Relaxed structures from a DFT study of interstitial Ti in ZnS (F-43m)

They can include metastable forms and reference structures, such as a clean host or a free molecule. Learned potentials proposed many of the starting structures, and made any amorphous part.

A periodic cell (S27TiZn27, charge +4), relaxed in r2SCAN with forces of up to 0.15 eV/Å left:
55
Lattice="-8.0852 0 8.0852 0 8.0852 8.0852 -8.0852 8.0852 0" pbc="T T T"
Zn -0.164 0.139 0.139
Zn -2.564 2.537 0.135
Zn -5.408 5.395 0.281
Zn -2.555 0.141 2.536
Zn -0.148 2.542 2.551
Zn -5.388 2.712 2.713
Zn -8.068 5.39 2.716
Zn -2.733 5.366 2.715
Zn -5.412 8.05 2.723
S -4.057 4.03 4.04
S -6.742 6.712 4.043
S -9.439 9.413 4.074
Zn -5.403 0.288 5.385
Zn -8.072 2.712 5.394
Zn -2.734 2.716 5.374
Zn -10.506 5.392 5.377
Zn -5.401 5.376 5.385
Zn -0.313 5.392 5.386
Zn -8.06 8.047 5.376
Zn -2.742 8.04 5.386
Zn -5.413 10.487 5.372
S -6.746 4.028 6.727
S -4.061 6.712 6.721
S -9.415 6.756 6.766
S -12.102 9.443 6.77
S -6.778 9.395 6.764
S -9.468 12.079 6.764
Zn -2.742 5.387 8.043
Zn -5.396 8.04 8.041
Zn -5.413 2.716 8.052
Zn -8.068 5.366 8.05
Zn -10.772 8.093 8.097
Zn -8.11 10.759 8.097
S -9.441 4.056 9.428
S -6.79 6.758 9.398
S -14.8 9.412 9.428
S -9.449 9.428 9.422
S -4.093 9.41 9.418
S -12.107 12.08 9.401
S -9.445 14.77 9.423
S -12.105 6.758 9.457
S -6.775 12.082 9.452
Zn -5.4 5.39 10.475
Zn -8.12 8.105 10.747
Zn -10.774 10.76 10.76
S -9.47 6.759 12.077
S -12.106 9.395 12.09
S -6.785 9.444 12.084
S -9.419 12.082 12.094
S -14.79 12.16 12.169
S -12.183 14.763 12.161
Ti -13.486 13.462 13.468
S -9.452 9.411 14.776
S -12.19 12.146 14.767
S -14.794 14.76 14.77

A periodic cell (S27TiZn27, charge +2, atomic moments summing to 1.7 μB), relaxed in r2SCAN:
55
Lattice="-8.0852 0 8.0852 0 8.0852 8.0852 -8.0852 8.0852 0" pbc="T T T"
Zn -2.675 2.678 0.014
Zn -2.661 0.021 2.667
Zn -5.38 2.706 2.705
Zn -0.014 2.677 2.678
Zn -8.073 5.416 2.664
Zn -2.707 5.394 2.705
S -4.041 4.041 4.045
S -6.729 6.729 4.036
S -9.437 9.432 4.049
Zn -8.094 8.073 5.33
Zn -5.422 0.023 5.425
Zn -8.07 2.679 5.411
Zn -2.705 2.706 5.383
Zn -5.38 5.393 5.381
Zn -8.096 13.5 5.428
Zn -10.622 5.55 5.535
Zn -5.59 10.631 5.582
S -6.725 4.041 6.729
S -4.032 6.727 6.734
S -12.125 9.433 6.736
S -9.437 12.117 6.738
S -9.359 6.789 6.818
S -6.818 9.322 6.826
Zn -8.087 0.017 8.085
Zn -5.412 2.677 8.073
Zn -8.086 5.318 8.088
Zn -2.661 5.417 8.078
Zn -10.847 8.075 8.081
Zn -5.323 8.072 8.098
Zn -8.085 10.827 8.088
Zn -5.424 13.499 8.092
S -9.444 4.039 9.448
S -12.141 6.726 9.441
S -6.813 6.79 9.362
S -9.353 9.326 9.356
S -14.824 9.437 9.433
S -4.042 9.431 9.443
S -6.732 12.119 9.439
S -9.423 14.829 9.429
S -12.113 12.108 9.471
Zn -5.542 5.548 10.632
Zn -10.586 10.644 10.588
Zn -13.499 8.094 10.759
Zn -8.08 8.076 10.847
S -9.438 6.726 12.14
S -6.73 9.432 12.128
S -12.128 9.514 12.134
S -14.786 12.107 12.148
Ti -12.131 12.125 12.131
S -9.465 12.109 12.117
S -12.128 14.79 12.133
Zn -10.756 8.091 13.499
S -9.431 9.439 14.824
S -12.143 12.104 14.779
S -14.83 14.83 14.832

A periodic cell (S27TiZn27), relaxed in r2SCAN with forces of up to 0.10 eV/Å left:
55
Lattice="-8.0852 0 8.0852 0 8.0852 8.0852 -8.0852 8.0852 0" pbc="T T T"
Zn -2.606 2.644 0.114
Zn -5.466 5.449 0.234
Zn -2.678 0.043 2.649
Zn -5.398 8.084 2.716
Zn -8.061 10.735 2.699
S -4.033 4.027 4.028
S -6.733 6.704 4.019
S -9.421 9.415 4.038
Zn -5.391 0.131 5.38
Zn -8.081 2.7 5.381
Zn -2.683 2.698 5.375
Zn -5.385 5.379 5.376
Zn -0.036 5.433 5.406
Zn -8.109 8.013 5.366
Zn -2.674 8.057 5.385
Zn -5.3 10.51 5.452
S -9.468 6.672 6.63
S -6.737 4.03 6.726
S -4.021 6.707 6.723
S -6.794 9.311 6.729
S -12.103 9.453 6.75
S -9.408 12.117 6.72
Zn -8.131 5.39 8.031
Zn -10.773 8.014 8.022
Zn -5.383 8.06 8.045
Zn -8.078 10.735 8.039
Zn -8.095 0.055 8.091
Zn -5.382 2.716 8.083
Zn -10.751 13.463 8.062
S -6.777 6.761 9.346
S -14.795 9.428 9.433
S -9.448 9.385 9.369
S -4.066 9.418 9.408
S -12.099 12.133 9.411
S -6.792 12.077 9.448
S -9.42 14.832 9.412
S -9.366 4.034 9.489
S -12.11 6.789 9.504
Zn -5.373 5.479 10.624
Zn -8.096 8.09 10.739
Zn -10.781 10.74 10.737
Zn -10.761 5.392 10.782
Zn -5.391 10.78 10.776
Zn -8.079 13.475 10.755
S -14.908 12.317 11.948
S -9.366 12.058 12.022
S -9.42 6.751 12.122
S -12.06 9.335 12.076
S -6.771 9.441 12.095
S -12.198 14.933 12.079
Zn -10.754 13.349 13.262
Ti -13.288 12.922 13.618
S -9.44 9.441 14.815
S -14.775 14.865 14.832
S -11.864 12.417 15.274

A periodic cell (S27TiZn27, atomic moments summing to 1.6 μB), relaxed in r2SCAN with forces of up to 0.22 eV/Å left:
55
Lattice="-8.0852 0 8.0852 0 8.0852 8.0852 -8.0852 8.0852 0" pbc="T T T"
Zn -5.389 2.698 2.698
Zn -2.696 5.396 2.704
Zn -10.777 8.081 2.707
Zn -8.085 10.782 2.739
S -6.728 6.726 4.031
S -4.037 4.028 4.051
S -9.436 9.413 4.051
Zn -5.382 5.396 5.39
Zn -13.466 8.081 5.395
Zn -8.085 8.073 5.353
Zn -10.775 10.773 5.398
Zn -8.1 13.478 5.447
Zn -10.668 5.538 5.504
Zn -5.561 10.659 5.554
S -6.722 4.026 6.733
S -4.012 6.727 6.729
S -12.124 9.414 6.737
S -9.36 6.758 6.813
S -6.779 9.312 6.827
S -9.423 12.097 6.75
Zn -8.081 0.051 8.091
Zn -8.074 5.327 8.099
Zn -10.82 8.073 8.085
Zn -5.312 8.066 8.104
Zn -13.435 10.784 8.089
Zn -8.082 10.784 8.089
Zn -10.726 13.477 8.074
Zn -5.42 13.488 8.079
S -6.829 6.826 9.344
S -11.964 12.03 9.348
S -12.141 6.725 9.444
S -9.345 9.311 9.39
S -4.024 9.44 9.44
S -14.816 9.467 9.442
S -6.74 12.117 9.435
S -9.421 14.848 9.421
S -9.44 4.025 9.451
Zn -5.595 5.467 10.585
Zn -10.615 10.658 10.61
Zn -13.479 8.117 10.777
Zn -8.096 13.491 10.755
Zn -8.068 8.068 10.859
Ti -12.231 12.212 12.025
S -6.732 9.441 12.148
S -12.14 9.485 12.114
S -9.468 12.142 12.095
S -9.444 6.728 12.159
S -12.072 14.863 12.186
S -14.914 12.031 12.293
Zn -10.794 8.127 13.463
Zn -8.108 10.807 13.458
S -9.443 9.456 14.815
S -12.163 12.142 14.791
S -14.837 14.846 14.837
Zn -10.798 10.807 16.149

A periodic cell (S27TiZn27, charge -2), relaxed in r2SCAN with forces of up to 0.19 eV/Å left:
55
Lattice="-8.0852 0 8.0852 0 8.0852 8.0852 -8.0852 8.0852 0" pbc="T T T"
Zn -0.106 0.054 0.068
Zn -5.412 8.018 2.659
S -4.049 4.058 4.034
S -9.472 9.46 4.011
S -6.766 6.732 4.051
Zn -5.397 10.482 5.178
Zn -8.109 8.118 5.34
Zn -2.713 2.735 5.38
Zn -5.41 5.39 5.396
Zn -13.347 8.181 5.439
Zn -7.862 13.116 5.825
Zn -11.45 6.266 6.415
S -6.735 3.993 6.727
S -4.051 6.731 6.736
S -6.772 9.434 6.694
S -9.318 6.861 6.838
S -12.033 9.483 6.796
S -9.555 12.05 6.865
Zn -5.43 8.101 8.042
Zn -8.094 5.338 8.052
Zn -2.739 5.413 8.124
Zn -13.491 10.746 8.088
Zn -8.029 10.83 8.127
Zn -10.697 8.194 8.255
S -9.511 4.026 9.346
S -6.782 6.731 9.36
S -14.844 9.403 9.442
S -4.095 9.482 9.364
S -12.046 12.01 9.382
S -12.071 6.738 9.492
S -6.739 12.214 9.457
S -9.474 14.818 9.469
S -9.306 9.445 9.562
Zn -5.328 5.363 10.495
Zn -8.153 2.712 10.692
Zn -2.763 8.138 10.729
Zn -5.431 10.836 10.743
Zn -10.722 5.434 10.829
Zn -8.145 13.408 10.842
Zn -8.035 7.997 10.902
Zn -10.687 10.807 10.894
S -14.61 11.955 11.808
S -12.256 14.837 11.882
S -12.021 9.212 12.021
S -6.668 9.457 12.11
S -9.272 6.535 12.225
S -9.443 12.183 12.197
Zn -10.655 7.959 13.438
Zn -8.121 10.771 13.39
Ti -13.513 13.393 13.652
S -11.921 11.755 14.288
S -14.967 15.237 14.717
S -9.45 9.414 14.797
Zn -10.866 10.781 16.036
Zn -13.516 13.577 16.089

A periodic cell (S27TiZn27, charge -2, atomic moments summing to 1.5 μB), relaxed in r2SCAN with forces of up to 0.15 eV/Å left:
55
Lattice="-8.0852 0 8.0852 0 8.0852 8.0852 -8.0852 8.0852 0" pbc="T T T"
Zn -5.428 8.095 2.704
S -4.052 4.046 4.027
S -6.765 6.724 4.015
S -9.463 9.449 4.013
Zn -8.125 8.065 5.324
Zn -5.467 10.56 5.276
Zn -5.414 0.076 5.378
Zn -2.804 2.639 5.362
Zn -5.407 5.403 5.377
Zn -7.834 12.725 6.052
Zn -11.402 6.051 6.318
S -6.734 4.029 6.727
S -4.05 6.753 6.702
S -6.785 9.349 6.704
S -9.357 6.83 6.832
S -12.126 9.391 6.781
S -9.735 11.936 6.919
Zn -13.275 5.822 7.995
Zn -5.407 8.088 8.048
Zn -5.402 2.684 8.084
Zn -8.083 5.358 8.085
Zn -2.778 5.442 8.107
Zn -0.124 8.156 8.113
Zn -7.967 10.862 8.078
Zn -10.69 8.204 8.228
S -6.594 12.27 9.325
S -9.518 4.04 9.369
S -6.76 6.753 9.392
S -14.854 9.407 9.418
S -4.071 9.446 9.394
S -12.088 12.068 9.4
S -9.457 14.811 9.427
S -9.302 9.489 9.524
S -12.012 6.832 9.606
Zn -5.315 5.424 10.582
Zn -8.16 2.697 10.674
Zn -2.715 8.1 10.727
Zn -5.426 10.855 10.71
Zn -8.059 13.389 10.723
Zn -10.68 5.436 10.887
Zn -8.099 8.022 10.879
Zn -10.698 10.829 10.862
S -14.65 11.991 11.766
S -12.065 9.31 12.049
S -12.168 14.872 12.031
S -6.722 9.495 12.079
S -9.402 12.225 12.108
S -9.26 6.577 12.253
Zn -10.671 8.008 13.39
Zn -8.14 10.837 13.384
Ti -13.635 13.32 13.625
S -11.846 11.716 14.318
S -9.431 9.432 14.768
S -14.965 15.101 14.801
Zn -10.846 10.756 16.075

A periodic cell (S27TiZn27, charge -4), relaxed in r2SCAN with forces of up to 0.13 eV/Å left:
55
Lattice="-8.0852 0 8.0852 0 8.0852 8.0852 -8.0852 8.0852 0" pbc="T T T"
Zn -8.074 5.417 2.703
S -4.045 4.049 4.032
S -6.649 6.778 4.023
S -9.461 9.437 4.043
Zn -10.744 5.593 5.218
Zn -8.008 2.699 5.335
Zn -8.051 8.142 5.348
Zn -5.334 5.431 5.429
Zn -10.781 10.793 5.406
Zn -3.202 8.798 5.863
Zn -4.993 10.432 5.875
S -9.375 6.718 6.632
S -6.672 4.038 6.748
S -12.134 9.411 6.742
S -4.031 6.722 6.817
S -6.781 9.318 6.828
S -9.448 12.137 6.758
Zn -3.142 10.571 7.652
Zn -10.812 7.956 8.005
Zn -8.054 10.804 8.007
Zn -8.19 5.282 8.066
Zn -10.703 13.508 8.132
Zn -5.484 13.511 8.111
Zn -5.432 8.01 8.187
Zn -16.104 8.201 8.167
Zn -13.362 10.847 8.179
S -9.216 9.165 9.167
S -9.523 3.933 9.381
S -12.131 6.702 9.447
S -6.874 6.655 9.397
S -11.841 12.049 9.436
S -4.106 9.395 9.516
S -14.777 9.541 9.52
S -6.771 12.114 9.455
S -9.407 14.905 9.489
Zn -10.339 10.635 10.382
Zn -5.819 5.133 10.713
Zn -10.668 5.4 10.762
Zn -13.349 8.181 10.762
Zn -5.412 10.767 10.8
Zn -8.068 2.88 10.866
Zn -8.13 7.979 10.851
Zn -2.791 8.081 10.871
S -11.779 9.467 11.721
S -9.333 11.986 11.961
S -12.37 14.87 12.011
S -6.738 9.388 12.109
S -9.537 6.796 12.188
Ti -12.281 12.035 12.164
S -14.983 11.904 12.577
Zn -8.156 5.467 13.419
Zn -13.511 16.136 13.5
S -9.2 9.501 14.845
S -12.111 12.56 14.833
S -14.904 14.868 14.876

A periodic cell (S27TiZn27, charge -3, atomic moments summing to 0.9 μB), relaxed in r2SCAN with forces of up to 0.15 eV/Å left:
55
Lattice="-8.0852 0 8.0852 0 8.0852 8.0852 -8.0852 8.0852 0" pbc="T T T"
S -4.047 4.057 4.02
S -6.758 6.738 4.036
S -9.441 9.461 3.977
Zn -2.685 2.741 5.337
Zn -8.134 8.083 5.324
Zn -5.398 5.402 5.39
Zn -13.205 7.951 5.626
Zn -5.69 10.933 5.664
Zn -11.432 6.213 6.346
Zn -7.466 12.642 6.386
S -6.759 4.042 6.717
S -4.01 6.717 6.725
S -6.827 9.303 6.8
S -12.052 9.552 6.793
S -9.373 6.892 6.868
S -9.512 11.947 6.912
Zn -5.415 2.73 8.073
Zn -8.108 5.383 8.072
Zn -5.361 8.057 8.063
Zn -10.738 13.504 8.094
Zn -10.78 8.231 8.262
Zn -8.109 10.631 8.292
S -9.538 4.066 9.342
S -4.042 9.494 9.332
S -12.013 12.028 9.335
S -6.814 6.807 9.352
S -14.848 9.421 9.375
S -9.357 14.825 9.399
S -12.211 6.803 9.462
S -6.704 12.089 9.464
S -9.432 9.4 9.694
Zn -5.348 5.394 10.373
Zn -2.689 8.122 10.648
Zn -8.132 2.749 10.651
Zn -10.815 5.497 10.746
Zn -13.496 8.148 10.812
Zn -5.405 10.742 10.803
Zn -8.071 13.398 10.775
Zn -8.06 7.987 10.988
Zn -10.809 10.845 11
S -14.711 12.147 11.694
S -12.108 14.745 11.707
S -9.463 6.606 12.144
S -9.334 12.162 12.136
S -6.574 9.35 12.187
S -12.249 9.428 12.187
Zn -10.751 8.078 13.337
Zn -8.068 10.726 13.358
Ti -13.505 13.488 13.503
S -11.679 11.861 14.2
S -15.291 15.056 14.384
S -9.435 9.416 14.768
Zn -10.822 10.822 15.992
Zn -13.47 13.493 16.02
Zn -8.077 8.097 16.101

A periodic cell (S27TiZn27, charge -1, atomic moments summing to 0.9 μB), relaxed in r2SCAN with forces of up to 0.13 eV/Å left:
55
Lattice="-8.0852 0 8.0852 0 8.0852 8.0852 -8.0852 8.0852 0" pbc="T T T"
Zn -0.069 2.652 2.63
Zn -5.426 8.067 2.68
Zn -2.606 5.387 2.787
S -4.041 4.039 4.035
S -6.75 6.704 4.011
S -9.485 9.409 4.013
Zn -5.402 10.356 5.189
Zn -8.138 8.033 5.304
Zn -5.423 0.175 5.391
Zn -2.715 2.694 5.387
Zn -5.402 5.391 5.384
Zn -8.034 13.333 5.591
Zn -11.362 6.034 6.272
S -6.727 4.007 6.732
S -4.05 6.737 6.717
S -6.826 9.34 6.675
S -9.339 6.8 6.833
S -12.059 9.426 6.77
S -9.508 12.069 6.79
Zn -13.219 5.793 8.035
Zn -5.437 8.082 8.039
Zn -8.072 5.33 8.09
Zn -2.726 5.394 8.068
Zn -0.159 8.144 8.147
Zn -13.48 10.736 8.08
Zn -2.737 10.705 8.077
Zn -7.965 10.871 8.056
Zn -10.652 8.203 8.205
S -6.621 12.297 9.312
S -9.489 4.009 9.393
S -6.75 6.707 9.407
S -14.853 9.397 9.422
S -4.102 9.399 9.425
S -12.062 12.05 9.37
S -9.28 9.516 9.491
S -9.492 14.798 9.456
S -11.957 6.833 9.597
Zn -5.328 5.338 10.594
Zn -5.423 10.875 10.689
Zn -8.03 8.071 10.828
Zn -2.762 8.07 10.76
Zn -10.672 10.847 10.838
Zn -8.101 13.387 10.759
S -14.61 11.873 11.859
S -11.983 9.262 11.992
S -6.741 9.546 12.087
S -12.279 14.856 12.052
S -9.282 6.647 12.199
S -9.485 12.252 12.171
Zn -8.167 10.872 13.401
Zn -10.7 8.014 13.453
Ti -13.607 13.289 13.679
S -12.217 11.616 14.633
S -9.447 9.447 14.787
S -14.859 15.152 14.896

A periodic cell (S27TiZn27, charge -1, atomic moments summing to 2 μB), relaxed in r2SCAN with forces of up to 0.13 eV/Å left:
55
Lattice="-8.0852 0 8.0852 0 8.0852 8.0852 -8.0852 8.0852 0" pbc="T T T"
Zn -0.008 0.026 0.018
Zn -5.386 5.44 0.066
Zn -2.642 0.029 2.648
Zn -5.384 8.05 2.693
Zn -8.093 10.692 2.68
S -4.028 4.023 4.023
S -6.735 6.693 4.024
S -9.42 9.393 4.056
Zn -5.382 0.056 5.368
Zn -5.38 5.372 5.378
Zn -10.685 5.45 5.371
Zn -8.068 8.044 5.38
Zn -2.686 8.048 5.376
Zn -5.371 10.583 5.412
Zn -10.761 10.779 5.375
S -6.737 4.029 6.738
S -4.022 6.696 6.732
S -12.112 9.444 6.738
S -9.411 12.115 6.726
S -9.387 6.766 6.751
S -6.772 9.303 6.771
Zn -8.054 10.754 8.046
Zn -8.108 5.37 8.109
Zn -5.377 8.047 8.072
Zn -10.776 8.081 8.084
Zn -2.656 10.711 8.093
Zn -13.47 10.785 8.092
Zn -10.763 13.441 8.073
S -9.408 3.972 9.436
S -6.742 6.755 9.397
S -14.798 9.403 9.429
S -9.434 9.445 9.422
S -4.039 9.401 9.412
S -12.114 12.123 9.434
S -6.732 12.113 9.409
S -9.414 14.798 9.417
S -12.105 6.757 9.466
Zn -10.742 5.361 10.739
Zn -5.386 5.436 10.717
Zn -5.376 10.776 10.749
Zn -8.087 8.087 10.757
Zn -10.813 10.757 10.805
Zn -8.075 13.439 10.763
S -15.095 12.327 11.843
S -9.453 6.756 12.094
S -12.088 9.308 12.086
S -6.743 9.446 12.104
S -9.432 12.116 12.108
S -12.089 14.91 12.089
Zn -8.139 5.436 13.454
Zn -8.091 10.785 13.469
Ti -13.429 13.026 13.472
S -9.422 9.399 14.8
S -14.836 14.891 14.825
S -11.79 12.396 15.139

A periodic cell (S27TiZn27, charge -1, atomic moments summing to 3.2 μB), relaxed in r2SCAN with forces of up to 0.17 eV/Å left:
55
Lattice="-8.0852 0 8.0852 0 8.0852 8.0852 -8.0852 8.0852 0" pbc="T T T"
Zn -2.669 2.668 0.022
Zn -5.431 5.426 0.034
Zn -0.123 0.113 0.123
Zn -2.665 0.045 2.676
Zn -5.396 2.701 2.704
Zn -0.017 2.661 2.672
Zn -2.697 5.392 2.699
S -4.04 4.04 4.05
S -6.74 6.731 4.044
S -9.43 9.438 4.062
Zn -10.706 5.409 5.389
Zn -5.393 5.393 5.395
Zn -0.026 5.434 5.443
Zn -8.085 8.084 5.394
Zn -5.408 10.71 5.398
Zn -10.786 10.79 5.409
S -6.742 4.029 6.735
S -4.038 6.736 6.738
S -12.123 9.431 6.726
S -9.458 12.128 6.742
S -9.413 6.742 6.752
S -6.751 9.41 6.752
Zn -8.086 5.385 8.086
Zn -10.803 8.078 8.078
Zn -5.392 8.085 8.081
Zn -13.47 10.772 8.075
Zn -8.074 10.819 8.074
Zn -10.786 13.47 8.089
S -9.433 4.033 9.439
S -6.753 6.747 9.413
S -14.807 9.44 9.449
S -9.418 9.418 9.419
S -4.051 9.432 9.432
S -12.114 12.1 9.411
S -12.122 6.725 9.451
S -6.736 12.121 9.464
S -9.46 14.808 9.458
Zn -5.394 5.406 10.702
Zn -13.471 8.081 10.779
Zn -8.081 8.079 10.806
Zn -10.768 10.77 10.769
Zn -8.089 13.471 10.78
S -14.76 12.009 11.977
S -12.009 14.788 12.004
S -9.449 6.721 12.128
S -12.115 9.408 12.111
S -6.718 9.429 12.124
S -9.409 12.105 12.115
Zn -10.778 8.088 13.467
Zn -8.079 10.765 13.464
Zn -13.482 16.161 13.489
Ti -13.622 13.547 13.63
S -11.978 11.999 14.749
S -9.449 9.441 14.814
S -14.984 15.032 14.996

A periodic cell (S27TiZn27, charge +1, atomic moments summing to 2.3 μB), relaxed in r2SCAN:
55
Lattice="-8.0852 0 8.0852 0 8.0852 8.0852 -8.0852 8.0852 0" pbc="T T T"
Zn -2.688 2.687 0.007
Zn -2.682 0.007 2.685
Zn -5.387 2.702 2.699
Zn -0.006 2.685 2.69
Zn -2.7 5.391 2.701
Zn -5.403 8.086 2.685
S -4.042 4.036 4.046
S -6.735 6.726 4.04
S -9.436 9.429 4.047
Zn -8.084 8.084 5.342
Zn -5.404 0.007 5.406
Zn -8.082 2.685 5.4
Zn -2.697 2.702 5.388
Zn -5.387 5.392 5.387
Zn -2.684 8.086 5.402
Zn -8.088 13.489 5.412
Zn -10.643 5.535 5.529
Zn -5.536 10.646 5.535
S -6.73 4.034 6.733
S -4.036 6.725 6.736
S -12.126 9.431 6.735
S -9.435 12.122 6.738
S -9.365 6.789 6.809
S -6.797 9.357 6.806
Zn -8.085 0.013 8.085
Zn -5.4 2.683 8.082
Zn -8.084 5.329 8.087
Zn -10.833 8.084 8.087
Zn -5.335 8.082 8.088
Zn -8.085 10.826 8.088
Zn -10.76 13.49 8.085
Zn -5.41 13.489 8.089
S -9.438 4.035 9.442
S -12.132 6.725 9.439
S -6.804 6.791 9.368
S -14.824 9.432 9.436
S -9.368 9.355 9.374
S -4.042 9.43 9.441
S -12.117 12.118 9.435
S -6.735 12.123 9.44
S -9.427 14.829 9.43
Zn -5.527 5.534 10.645
Zn -10.637 10.646 10.636
Zn -8.085 8.083 10.837
Zn -8.085 13.49 10.763
S -9.436 6.725 12.135
S -12.128 9.434 12.129
S -6.731 9.431 12.131
S -14.821 12.12 12.141
Ti -12.129 12.135 12.128
S -9.434 12.121 12.12
S -12.127 14.819 12.132
S -9.434 9.433 14.825
S -12.139 12.121 14.824
S -14.827 14.826 14.83

A periodic cell (S27TiZn27, charge +3, atomic moments summing to 0.9 μB), relaxed in r2SCAN:
55
Lattice="-8.0852 0 8.0852 0 8.0852 8.0852 -8.0852 8.0852 0" pbc="T T T"
Zn -0.129 0.102 0.101
Zn -2.603 2.585 0.095
Zn -5.402 5.386 0.217
Zn -2.596 0.103 2.575
Zn -0.114 2.581 2.591
Zn -5.391 2.708 2.698
Zn -8.078 5.389 2.704
Zn -2.73 5.367 2.709
Zn -5.417 8.053 2.709
S -4.061 4.027 4.037
S -6.746 6.711 4.038
S -9.443 9.414 4.064
Zn -5.401 0.277 5.38
Zn -8.085 2.707 5.391
Zn -2.724 2.715 5.371
Zn -10.559 5.385 5.384
Zn -5.403 5.378 5.383
Zn -0.246 5.389 5.386
Zn -2.731 8.047 5.39
Zn -8.073 8.051 5.371
Zn -5.4 10.502 5.386
S -6.749 4.026 6.723
S -4.061 6.713 6.723
S -9.417 6.747 6.761
S -6.782 9.385 6.767
S -12.101 9.453 6.77
S -9.464 12.09 6.757
Zn -5.415 2.716 8.062
Zn -8.071 5.368 8.056
Zn -2.736 5.387 8.052
Zn -5.391 8.047 8.055
Zn -10.777 8.085 8.093
Zn -8.11 10.764 8.094
S -9.44 4.052 9.428
S -6.78 6.749 9.405
S -14.813 9.416 9.426
S -9.451 9.425 9.421
S -4.08 9.415 9.418
S -12.115 12.089 9.409
S -6.771 12.091 9.444
S -9.449 14.779 9.423
S -12.112 6.747 9.451
Zn -5.396 5.392 10.545
Zn -8.121 8.096 10.748
Zn -10.776 10.765 10.762
S -9.467 6.748 12.087
S -12.106 9.385 12.087
S -6.789 9.45 12.079
S -14.818 12.086 12.14
S -9.423 12.091 12.096
S -12.145 14.824 12.141
Ti -13.487 13.466 13.467
S -9.452 9.414 14.787
S -12.151 12.085 14.799
S -14.822 14.824 14.799

A periodic cell (S27TiZn27, atomic moments summing to 1.6 μB), relaxed in r2SCAN with forces of up to 0.17 eV/Å left:
55
Lattice="-8.0852 0 8.0852 0 8.0852 8.0852 -8.0852 8.0852 0" pbc="T T T"
Zn -7.963 5.383 2.635
Zn -5.351 7.999 2.673
S -4.002 3.987 4.014
S -6.688 6.694 4.035
S -9.38 9.382 4.007
Zn -10.615 5.341 5.29
Zn -8.101 7.987 5.344
Zn -7.969 2.628 5.393
Zn -5.347 5.343 5.364
Zn -2.646 7.989 5.395
Zn -10.737 10.733 5.354
Zn -5.494 10.481 5.556
S -6.692 4.011 6.725
S -9.433 6.668 6.724
S -4.024 6.689 6.723
S -12.077 9.37 6.693
S -9.381 12.067 6.694
S -6.842 9.265 6.83
Zn -8.08 5.318 8.039
Zn -2.61 5.38 7.987
Zn -13.442 10.72 8.003
Zn -10.764 8.035 8.063
Zn -5.348 8.014 8.089
Zn -8.105 10.746 8.112
Zn -5.359 13.433 8.075
S -12.114 12.148 9.209
S -9.391 3.971 9.413
S -12.085 6.668 9.412
S -6.778 6.704 9.383
S -9.409 9.342 9.404
S -14.752 9.373 9.402
S -4.002 9.375 9.393
S -6.686 12.063 9.395
S -9.363 14.775 9.388
Zn -5.291 5.481 10.531
Zn -16.11 10.714 10.737
Zn -5.346 10.732 10.749
Zn -10.701 16.157 10.712
Zn -10.733 5.34 10.76
Zn -8.075 8.054 10.774
Ti -10.8 10.813 10.849
S -9.386 6.671 12.114
S -6.687 9.367 12.087
S -9.151 12.134 12.139
S -12.079 14.872 12.073
S -12.179 9.249 12.217
S -14.826 12.038 12.155
Zn -12.375 12.127 12.261
Zn -13.439 16.146 13.444
Zn -16.129 13.437 13.469
S -9.374 9.373 14.784
S -14.765 14.773 14.792
S -12.134 12.034 14.86
Zn -10.72 10.712 16.142
Zn -16.11 16.133 16.135

A periodic cell (S27TiZn27), relaxed in r2SCAN with forces of up to 0.11 eV/Å left:
55
Lattice="-8.0852 0 8.0852 0 8.0852 8.0852 -8.0852 8.0852 0" pbc="T T T"
Zn -7.946 5.394 2.629
S -4.004 3.992 4.018
S -6.684 6.71 4.037
S -9.383 9.381 4.01
Zn -7.964 2.617 5.395
Zn -5.351 5.348 5.365
Zn -8.11 7.984 5.351
Zn -2.645 7.995 5.389
Zn -10.737 10.736 5.353
Zn -5.498 10.427 5.56
S -6.691 4.012 6.725
S -9.449 6.661 6.724
S -4.028 6.698 6.723
S -12.073 9.365 6.689
S -9.378 12.074 6.687
S -6.868 9.261 6.854
Zn -8.085 5.321 8.039
Zn -2.606 5.388 7.979
Zn -13.435 10.716 7.998
Zn -10.759 8.04 8.075
Zn -5.359 8.009 8.098
Zn -8.126 10.751 8.128
S -12.087 12.13 9.216
S -9.387 3.967 9.414
S -12.083 6.668 9.411
S -6.793 6.705 9.396
S -14.747 9.376 9.399
S -9.457 9.384 9.447
S -4.009 9.376 9.392
S -6.681 12.066 9.388
S -9.362 14.775 9.389
Zn -5.284 5.471 10.521
Zn -16.106 10.707 10.739
Zn -5.346 10.738 10.749
Zn -10.702 16.159 10.709
Zn -10.733 5.338 10.757
Zn -13.423 8.014 10.759
Zn -8.095 8.065 10.779
Ti -10.802 10.865 10.871
S -9.388 6.665 12.115
S -6.682 9.365 12.083
S -9.142 12.12 12.121
S -12.076 14.86 12.062
S -12.137 9.284 12.186
S -14.81 12.029 12.154
Zn -12.393 12.101 12.265
Zn -10.622 13.409 13.361
Zn -13.43 16.138 13.434
Zn -16.119 13.436 13.466
S -9.374 9.373 14.786
S -12.138 12.017 14.842
S -14.759 14.774 14.792
Zn -10.721 10.71 16.142
Zn -16.107 16.131 16.135
Zn -13.436 13.429 16.152
